Q: What does DFT-PBEsol give for Ge₂Bi₂Te₅ (#8) (+1% biaxial strain in the (100) plane)?
A: The energy relative to the unstrained cell is 1.892 meV/atom and the mean in-plane stress, positive in tension is 0.907 GPa.

Q: What does r²SCAN+D4 give for Li₂Be₂CS (#99)?
A: The electron effective mass is 0.77 electron masses.

Task: estimate the PET-MAD-S 1.6 (machine-learned potential) result for Sc₄InN₅ (#166) (-1.5% biaxial strain in the (0001) plane).
Answer: energy relative to the unstrained cell 7.822 meV/atom and mean in-plane stress, positive in tension -7.478 GPa

Task: estimate the RPBE+D3 result for InBi (indium bismuthide) (#59) (-2% biaxial strain in the (001) plane) (remark: doubtful).
Answer: mean Fermi velocity 10.29 10⁵ m/s

Q: What does DFT-HSE06 give for PbCdSeTe (#160) (at 3 GPa)?
A: The computed band gap is 0.33 eV.

Task: estimate the DFT-PBE result for AlGa₃O₆ (#146) (+3% biaxial strain in the (0001) plane, other dimensions held).
Answer: electron effective mass 0.22 electron masses

Task: estimate the DFT-PBEsol result for In₃GaAlAs₅ (#160) (on the lattice of In3GaAlP5).
Answer: computed band gap 0.33 eV

Q: What does SCAN give for LiNbO3-type InFeO₃ (#161) (remark: not the ground state; doubtful: it includes the strain energy of another functional's geometry)?
A: The formation energy is -1.72 eV per atom.

Task: estimate the MACE-MPA-0 (machine-learned potential) result for CdTe (cadmium telluride) (#181).
Answer: volume 32.2 Å³ per atom
Experimentally, CdTe (F-43m) has a volume of 34.01 Å³/atom (diffraction).

Task: estimate the DFT-PBEsol result for Li2S (Fm-3m) (on the lattice of Li2Se).
Answer: electron effective mass 0.43 electron masses

Q: What does DFT-PBE give for Ga₂PAs (#115)?
A: The electron effective mass is 0.05 electron masses.

Q: What does PET-OMat-S (machine-learned potential) give for ZrTaSiGe (#25)?
A: The formation energy is -0.36 eV per atom.

Q: What does r²SCAN+rVV10 give for AsVS₂Se₂ (#156)?
A: The magnetic moment is 0.16 μB per atom.

Q: What does DFT-PBEsol give for Na₂CuP (#63) (+1.2% uniaxial strain along [100])?
A: The hole mass (harmonic mean over directions) is 0.567 m_e, the energy relative to the unstrained cell is 0.573 meV/atom and the uniaxial stress, positive in tension is 0.884 GPa.

Task: estimate the DFT-PBEsol result for KMnSe₂ (#160) (remark: not the ground state).
Answer: magnetic moment 1.00 μB per atom

Task: estimate the PET-MAD-S 1.6+D3(BJ) (machine-learned potential) result for nevskite (bismuth monoselenide) (#164) (-1.6% biaxial strain in the (0001) plane).
Answer: energy relative to the unstrained cell 2.843 meV/atom and mean in-plane stress, positive in tension -0.966 GPa